Simulation summary

half-Heusler LuNiSb (space group F-43m), at 300 K | r2SCAN | lattice thermal conductivity 11 W/(m K) | isotopically pure lattice thermal conductivity 11 W/(m K) | lattice thermal conductivity in 100 nm grains 6.8 W/(m K) | lattice thermal diffusivity 5.7 mm²/s | isochoric heat capacity 1.97 MJ/(m³ K) | heat capacity weighted anharmonic linewidth percent of frequency 0.78; vs experimental value: thermal conductivity 5.9 W/(m K) (polycrystal, 300 K, less the electrons' part, laser flash)
GeTe4Zn2 (space group I-42m), hole carriers | HSE06 + spin-orbit coupling | highest power factor over relaxation time (300 K) 6.5 ×10¹⁰ W/(m K² s) | highest power factor over relaxation time (600 K) 19 ×10¹⁰ W/(m K² s) | highest power factor over relaxation time (900 K) 35 ×10¹⁰ W/(m K² s)
CrV2MoO6 (space group R3) | r2SCAN+U | isochoric specific heat at 298 K 0.536 J/(g K)
FeAsTe (space group P21/c) | r2SCAN | isochoric specific heat at 298 K 0.265 J/(g K)